Simulation summary

Compound & Space group & Case & expt. & Theory & Average volume per atom [Å3/atom] \\
\hline
Sb2Se2Te & R-3m & - & Sb2Se2Te (R3m): volume = 28.79 Å³/atom (diffraction) & rVV10 & 30 \\
ordered Mg$_{0.25}$Zn$_{0.75}$ZrBi & I4mm, tetragonal & - & - & PBEsol & 23 \\
ordered MgS$_{0.25}$Te$_{0.25}$Se$_{0.5}$ & Amm2, orthorhombic & - & - & HISS & 27 \\
ordered AuGe$_{0.5}$Si$_{0.5}$S$_2$ & Fmm2, orthorhombic & - & - & PET-OMat-S (machine-learned potential) & 22 \\
ordered PbS$_{0.2}$Se$_{0.6}$Te$_{0.2}$ & I4mm, tetragonal & - & - & SOGGA & 29 \\
WCoNiSi$_3$ & Pmm2, orthorhombic & - & - & HISS & 13 \\
ordered Hg$_{0.75}$Zn$_{0.25}$Se$_{0.5}$S$_{0.25}$Te$_{0.25}$ & Cm, monoclinic & - & - & PET-OMAD-S (machine-learned potential) & 28 \\
ZrVAg & P4/nmm & - & - & rev-vdW-DF2 & 18 \\
SrPtSi$_3$ & Fmm2, orthorhombic & - & - & PBEsol & 18 \\
ordered Ba$_{1.5}$Ca$_{0.5}$Mg & P4/mmm, tetragonal & - & - & PBEsol & 43 \\
ordered In$_{0.2}$Al$_{0.8}$P$_{0.2}$As$_{0.8}$ & R3m, rhombohedral & under uniaxial strain of -0.75% in the [0001] direction & - & OFR2 & 23 \\
Pb4SnS3TeSe & Imm2 & - & - & PET-OMat-S (machine-learned potential) & 29 \\